Simulation summary

Formula & Symmetry & Method & Result & measured \\
\hline
trigonal Ti6O & P-31c, #163 & DFT-r2SCAN & electron phonon coupling lambda 0.48; three lowest branches share of lambda 29 %; superconducting temperature 0.91 K; superconducting temperature anisotropic 1.6 K; superconducting temperature by McMillan's formula 1.1 K; superconducting temperature by Allen and Dynes formula 1.1 K & - \\
orthorhombic CaLaCu4 & Immm, #71 & DFT-r2SCAN & electron phonon coupling lambda 0.46; three lowest branches share of lambda 45 %; superconducting temperature 0.44 K; superconducting temperature anisotropic 0.46 K; superconducting temperature by McMillan's formula 0.52 K; superconducting temperature by Allen and Dynes formula 0.52 K & - \\
orthorhombic Sc3Mg4Al & Immm, #71 & DFT-r2SCAN & electron phonon coupling lambda 0.26; three lowest branches share of lambda 30 %; superconducting temperature 0.00 K; superconducting temperature anisotropic 0.00 K; Sommerfeld coefficient with phonon enhancement 16 mJ/(K² mol of formula units); states of both spins at Fermi level 0.68 per eV per atom & - \\
B19 WIr & Pmma, #51 & PBEsol+SOC & electron phonon coupling lambda 0.41; three lowest branches share of lambda 30 %; superconducting temperature 0.41 K; superconducting temperature anisotropic 0.54 K; superconducting temperature by McMillan's formula 0.45 K; superconducting temperature by Allen and Dynes formula 0.46 K & - \\
hexagonal Sc3As2Te & P6_3/mmc, #194 & PBEsol+SOC & electron phonon coupling lambda 0.13; three lowest branches share of lambda 6 %; superconducting temperature 0.00 K; superconducting temperature anisotropic 0.00 K; Sommerfeld coefficient with phonon enhancement 4.6 mJ/(K² mol of formula units); states of both spins at Fermi level 0.29 per eV per atom & - \\
orthorhombic Ti2ZnGa3 & Cmmm, #65 & DFT-r2SCAN & electron phonon coupling lambda 0.25; three lowest branches share of lambda 16 %; superconducting temperature 0.00 K; superconducting temperature anisotropic 0.00 K; Sommerfeld coefficient with phonon enhancement 7.5 mJ/(K² mol of formula units); states of both spins at Fermi level 0.42 per eV per atom & - \\
monoclinic SrCu2Sn2 & C2/m, #12 & DFT-r2SCAN & electron phonon coupling lambda 0.40; three lowest branches share of lambda 42 %; superconducting temperature 0.18 K; superconducting temperature anisotropic 0.22 K; superconducting temperature by McMillan's formula 0.21 K; superconducting temperature by Allen and Dynes formula 0.21 K & - \\
Ba2Sb & I4/mmm & PBEsol+SOC & electron phonon coupling lambda 0.78; three lowest branches share of lambda 46 %; superconducting temperature 2.5 K; superconducting temperature anisotropic 3.4 K; superconducting temperature by McMillan's formula 2.6 K; superconducting temperature by Allen and Dynes formula 2.7 K & - \\
Sc2CoNiAl & Imm2 & DFT-r2SCAN & electron phonon coupling lambda 0.41; three lowest branches share of lambda 27 %; superconducting temperature 0.42 K; superconducting temperature anisotropic 0.54 K; superconducting temperature by McMillan's formula 0.48 K; superconducting temperature by Allen and Dynes formula 0.48 K & - \\
tetragonal HfGeSe & P4/nmm, #129 & DFT-r2SCAN & electron phonon coupling lambda 0.11; three lowest branches share of lambda 15 %; superconducting temperature 0.00 K; superconducting temperature anisotropic 0.00 K; Sommerfeld coefficient with phonon enhancement 0.80 mJ/(K² mol of formula units); states of both spins at Fermi level 0.10 per eV per atom & - \\
cubic Ba3BiO & Pm-3m, #221 & PBEsol+SOC & electron phonon coupling lambda 0.39; three lowest branches share of lambda 15 %; superconducting temperature 0.15 K; superconducting temperature anisotropic 0.18 K; superconducting temperature by McMillan's formula 0.17 K; superconducting temperature by Allen and Dynes formula 0.17 K & - \\
LaRuSi2 & P21/m & DFT-r2SCAN & electron phonon coupling lambda 0.54; three lowest branches share of lambda 26 %; superconducting temperature 1.9 K; superconducting temperature anisotropic 2.5 K; superconducting temperature by McMillan's formula 2.3 K; superconducting temperature by Allen and Dynes formula 2.3 K & - \\
cubic In3S4 & Fd-3m, #227 & DFT-r2SCAN & electron phonon coupling lambda 1.47; three lowest branches share of lambda 27 %; superconducting temperature 12 K; superconducting temperature anisotropic 13 K; superconducting temperature by McMillan's formula 12 K; superconducting temperature by Allen and Dynes formula 13 K & - \\
BaSrGa2Ge2 & P63/mmc & DFT-r2SCAN & electron phonon coupling lambda 1.11; three lowest branches share of lambda 56 %; superconducting temperature 6.5 K; superconducting temperature anisotropic 6.6 K; superconducting temperature by McMillan's formula 6.5 K; superconducting temperature by Allen and Dynes formula 7.0 K & - \\
tetragonal LaMgSi2 & I4_1/amd, #141 & DFT-r2SCAN & electron phonon coupling lambda 0.25; three lowest branches share of lambda 5 %; superconducting temperature 0.00 K; superconducting temperature anisotropic 0.00 K; Sommerfeld coefficient with phonon enhancement 2.4 mJ/(K² mol of formula units); states of both spins at Fermi level 0.20 per eV per atom & - \\
LaIrP & I41md & DFT-r2SCAN & electron phonon coupling lambda 0.81; three lowest branches share of lambda 29 %; superconducting temperature 5.4 K; superconducting temperature anisotropic 5.4 K; superconducting temperature by McMillan's formula 5.8 K; superconducting temperature by Allen and Dynes formula 6.1 K & electron–phonon coupling constant = 0.67, superconducting temperature = 5.3 K \\
NiP & Cmc21 & DFT-r2SCAN & electron phonon coupling lambda 0.29; three lowest branches share of lambda 21 %; superconducting temperature 0.00 K; superconducting temperature anisotropic 0.00 K; Sommerfeld coefficient with phonon enhancement 2.1 mJ/(K² mol of formula units); states of both spins at Fermi level 0.34 per eV per atom & - \\
tetragonal YScAu4 & P4/mmm, #123 & DFT-r2SCAN & electron phonon coupling lambda 0.19; three lowest branches share of lambda 26 %; superconducting temperature 0.00 K; superconducting temperature anisotropic 0.00 K; Sommerfeld coefficient with phonon enhancement 5.7 mJ/(K² mol of formula units); states of both spins at Fermi level 0.34 per eV per atom & - \\
TaW3 & P2/m & PBEsol+SOC & electron phonon coupling lambda 0.16; three lowest branches share of lambda 30 %; superconducting temperature 0.00 K; superconducting temperature anisotropic 0.00 K; Sommerfeld coefficient with phonon enhancement 3.9 mJ/(K² mol of formula units); states of both spins at Fermi level 0.36 per eV per atom & - \\
SrLa2Ag3 & P4/mmm & DFT-r2SCAN & electron phonon coupling lambda 0.59; three lowest branches share of lambda 37 %; superconducting temperature 0.99 K; superconducting temperature anisotropic 1.0 K; superconducting temperature by McMillan's formula 1.1 K; superconducting temperature by Allen and Dynes formula 1.2 K & - \\
tetragonal Nb5Cu4Si4 & I4/m, #87 & DFT-r2SCAN & electron phonon coupling lambda 0.20; three lowest branches share of lambda 9 %; superconducting temperature 0.00 K; superconducting temperature anisotropic 0.00 K; Sommerfeld coefficient with phonon enhancement 9.9 mJ/(K² mol of formula units); states of both spins at Fermi level 0.27 per eV per atom & - \\
PtZn3 & I4/mmm & DFT-r2SCAN & electron phonon coupling lambda 0.37; three lowest branches share of lambda 64 %; superconducting temperature 0.10 K; superconducting temperature anisotropic 0.18 K; superconducting temperature by McMillan's formula 0.12 K; superconducting temperature by Allen and Dynes formula 0.12 K & - \\
orthorhombic HfZr2N & Cmc2_1, #36 & PBEsol+SOC & electron phonon coupling lambda 0.37; three lowest branches share of lambda 18 %; superconducting temperature 0.18 K; superconducting temperature anisotropic 0.22 K; superconducting temperature by McMillan's formula 0.20 K; superconducting temperature by Allen and Dynes formula 0.21 K & - \\
MgRh4Ga3 & R-3m & DFT-r2SCAN & electron phonon coupling lambda 0.07; three lowest branches share of lambda 27 %; superconducting temperature 0.00 K; superconducting temperature anisotropic 0.00 K; Sommerfeld coefficient with phonon enhancement 4.5 mJ/(K² mol of formula units); states of both spins at Fermi level 0.22 per eV per atom & - \\
cubic Hf4C3N & Pm-3m, #221 & PBEsol+SOC & electron phonon coupling lambda 0.33; three lowest branches share of lambda 17 %; superconducting temperature 0.10 K; superconducting temperature anisotropic 0.11 K; superconducting temperature by McMillan's formula 0.13 K; superconducting temperature by Allen and Dynes formula 0.13 K & - \\
rhombohedral PtTe & R-3m, #166 & PBEsol+SOC & electron phonon coupling lambda 0.46; three lowest branches share of lambda 57 %; superconducting temperature 0.41 K; superconducting temperature anisotropic 0.43 K; superconducting temperature by McMillan's formula 0.50 K; superconducting temperature by Allen and Dynes formula 0.50 K & superconducting temperature = 0.57 K (by resistivity, susceptibility and heat capacity, on single crystals) \\
cubic Au2Bi & Fd-3m, #227 & PBEsol+SOC & electron phonon coupling lambda 0.56; three lowest branches share of lambda 35 %; superconducting temperature 0.67 K; superconducting temperature anisotropic 0.70 K; superconducting temperature by McMillan's formula 0.75 K; superconducting temperature by Allen and Dynes formula 0.77 K & superconducting temperature = 1.84 K (C15) \\
hexagonal DyCuPb & P6_3mc, #186 & DFT-r2SCAN & electron phonon coupling lambda 0.08; three lowest branches share of lambda 20 %; superconducting temperature without 4f moments 0.00 K; superconducting temperature anisotropic without 4f moments 0.00 K; Sommerfeld coefficient with phonon enhancement 0.91 mJ/(K² mol of formula units); states of both spins at Fermi level 0.12 per eV per atom & - \\
Ca2Pt3ZnSi4 & P-4m2 & DFT-r2SCAN & electron phonon coupling lambda 0.56; three lowest branches share of lambda 33 %; superconducting temperature 1.4 K; superconducting temperature anisotropic 1.5 K; superconducting temperature by McMillan's formula 1.8 K; superconducting temperature by Allen and Dynes formula 1.8 K & - \\
Pt2CuAl & P4/mmm & PBEsol+SOC & electron phonon coupling lambda 0.17; three lowest branches share of lambda 61 %; superconducting temperature 0.00 K; superconducting temperature anisotropic 0.00 K; Sommerfeld coefficient with phonon enhancement 2.1 mJ/(K² mol of formula units); states of both spins at Fermi level 0.19 per eV per atom & - \\
Mg4Rh7P6 & Im-3m & DFT-r2SCAN & electron phonon coupling lambda 0.36; three lowest branches share of lambda 8 %; superconducting temperature 0.17 K; superconducting temperature anisotropic 0.17 K; superconducting temperature by McMillan's formula 0.20 K; superconducting temperature by Allen and Dynes formula 0.20 K & - \\
orthorhombic W2NiB2 & Immm, #71 & DFT-r2SCAN & electron phonon coupling lambda 0.27; three lowest branches share of lambda 33 %; superconducting temperature 0.00 K; superconducting temperature anisotropic 0.00 K; Sommerfeld coefficient with phonon enhancement 4.6 mJ/(K² mol of formula units); states of both spins at Fermi level 0.31 per eV per atom & - \\